DFT results

Q: What does PET-MAD-S 1.6 (machine-learned potential) give for Pb₅CdTe₆ [C2/m] (+2% [100] uniaxial strain)?
A: The energy relative to the unstrained structure is 1.587 meV atom⁻¹ and the uniaxial stress σ (positive in tension) is 0.758 GPa.

Task: estimate the r2SCAN0 result for ScLuBiAlO₆ [R3].
Answer: calculated bandgap 4.71 eV

Task: estimate the SevenNet-l3i5 (machine-learned potential) result for CuZnO2 [P-4m2].
Answer: elastic constant C44 17.08 GPa, Poisson's ratio ν_H in the Hill approximation 0.444, polycrystalline longitudinal sound velocity 5.019 km s⁻¹, S-wave velocity of the polycrystalline material 1.587 km s⁻¹ and Θ_D (elastic) 234.8 K

Task: estimate the rev-vdW-DF2 result for Ge₂TaAsTe₅ [P3m1].
Answer: mass per unit volume 7.071 g/cm^3, average nearest-neighbor distance ⟨d_NN⟩ 2.815 angstrom, lattice parameter along the a axis 3.961 angstrom, length of lattice vector c 17.96 angstrom and average distance from the Ta site to its 6 nearest neighbors 2.846 angstrom

Task: estimate the DFT (PBEsol) result for C16 Zr2Ni [I4/mcm] (+1.5% biaxial strain in the (100) plane).
Answer: cell volume per atom 17.9 A^3/atom
Experiment gives unstrained Zr2Ni (I4/mcm) a volume of 18.47 Å³/atom (diffraction).

Q: What does r2SCAN meta-GGA give for Hf3CN2 [P-3m1] (+2% uniaxial strain along [0001])?
A: The DOS within ~0.2 eV of E_F is 0.262 states/eV per atom.

Task: estimate the DFT-LDA result for a sheet of TiCl₃ (same cell size and shape as AlCl₃).
Answer: DOS within ~0.2 eV of E_F 0.716 states/eV per atom, spin polarization P close to the Fermi level 98.87 % and highest spin moment of any atom 0.749 Bohr magnetons

Q: What does WC give for Ni₂Pt₂GeSi₃ [Pm]?
A: The calculated bandgap is 0.00 eV.